Simulation summary

We ran r2SCAN meta-GGA on TiSn3S7Se [R3m] (-2% uniaxial strain along [0001]) and found that its volume is 23 Å³ per atom.

When Ir7W [Fm-3m] is calculated with r2SCAN meta-GGA, the volume is 14 Å³ per atom.

We ran MACE-MPA-0 (machine-learned potential) on Co12TaTi3 [Immm] (at 4.5 gigapascals) and found that its volume is 12 Å³ per atom.

We ran DFT (PBEsol) on Al2CuNiRu2 [P4mm] (at 5 gigapascals) and found that its volume is 12 Å³ per atom.

We ran PET-OMAD-S (machine-learned potential) on AgIn3Ni8 [R3m] (at 5 gigapascals) and found that its volume is 13 Å³ per atom.

We ran r2SCAN meta-GGA on Ba3Mg2Cu2As4 [P-3m1] and found that its volume is 26 Å³ per atom.

We ran r2SCAN meta-GGA on C3La2V2 [C2/m] and found that its volume is 16 Å³ per atom.

In the lab, unstrained BiIn (P4/nmm) shows a volume of 29.88 Å³/atom (diffraction). When BiIn [P4/nmm] (uniaxial [110] strain of +2%) is calculated with MACE-MPA-0 (machine-learned potential), the volume is 32 Å³ per atom.

We ran DFT-LDA on Cd2HgMgS4 [I-42m] (uniaxial [100] strain of -0.8%) and found that its volume is 24 Å³ per atom.

When Al3Ca4Rh [Pmm2] is calculated with r2SCAN meta-GGA, the volume is 27 Å³ per atom.

When CrPt6In [P4/mmm] is calculated with MACE-MPA-0 (machine-learned potential), the volume is 16 Å³ per atom.

When C8H7BrSe2 [P-1] is calculated with r²SCAN+D3(BJ)-ATM, the volume is 13 Å³ per atom.

We ran DFT (PBEsol) on BaSrCa2Zn4Ge4 [C2/m] and found that its volume is 23 Å³ per atom.

We ran r2SCAN meta-GGA on AgCu5Se [P4/mmm] and found that its volume is 14 Å³ per atom.

We ran r2SCAN meta-GGA on Ag8In2Sb [C2/m] and found that its volume is 20 Å³ per atom.

We ran MACE-MPA-0 (machine-learned potential) on VCoGe [Pnma] (-2.4% biaxial strain in the (001) plane) and found that its volume is 13 Å³ per atom.

When Fe2InTi [P4/mmm] (uudd state) is calculated with r2SCAN meta-GGA (remark: doubtful), the volume is 15 Å³ per atom.

When Au4Li2Y [I4/mmm] is calculated with r2SCAN meta-GGA, the volume is 18 Å³ per atom.

We ran DFT (PBEsol) on AlGeO6Ta [P42nm] (uniaxial [001] strain of +1%) and found that its volume is 10 Å³ per atom.

We ran r2SCAN meta-GGA on Pb3S4Zn [P4/mmm] and found that its volume is 25 Å³ per atom.

We ran r2SCAN meta-GGA on Ba2InLi6 [P-3m1] (uniaxial [0001] strain of +3%) and found that its volume is 30 Å³ per atom.

When La7YO12 [Pm] (+1.6% biaxial strain in the (001) plane) is calculated with PET-OMat-S (machine-learned potential), the volume is 16 Å³ per atom.

When Se8Sn3Zr [P-3m1] is calculated with rev-vdW-DF2, the volume is 26 Å³ per atom.

We ran HSE06 hybrid DFT on Co4Mo3Sn2 [P-3m1] (remark: doubtful) and found that its volume is 15 Å³ per atom.

We ran DFT (PBEsol) on ScSe4Tl2Y [P2/m] and found that its volume is 26 Å³ per atom.

We ran PET-OMat-S (machine-learned potential) on MgPbSnTe3 [P3m1] and found that its volume is 32 Å³ per atom.

Experiment gives unstrained C14H18Au2Cl4N2 (C2/m) a volume of 11.88 Å³/atom (298 K, diffraction). We ran rVV10 on C14H18Au2Cl4N2 [C2/m] (-0.75% biaxial strain in the (001) plane) and found that its volume is 11 Å³ per atom.

When Se4Sn2Te2Ti [C2/m] is calculated with rev-vdW-DF2 (remark: doubtful: it relaxed to a cell whose proportions differ from the given one's by over 8%), the volume is 27 Å³ per atom.

When unstrained Si (Fd-3m) is measured, the volume is 20.02 Å³/atom (diffraction). We ran r2SCAN meta-GGA on Si [C2/m] (+2.4% (010) biaxial strain) and found that its volume is 22 Å³ per atom.

We ran PET-OMat-S (machine-learned potential) on Al4CuPt2 [C2/m] and found that its volume is 15 Å³ per atom.

When AlFeRuZr [F-43m] is calculated with DFT-LDA, the volume is 14 Å³ per atom.

We ran r2SCAN meta-GGA on Hg8SeTe7 [Fmm2] (remark: doubtful) and found that its volume is 35 Å³ per atom.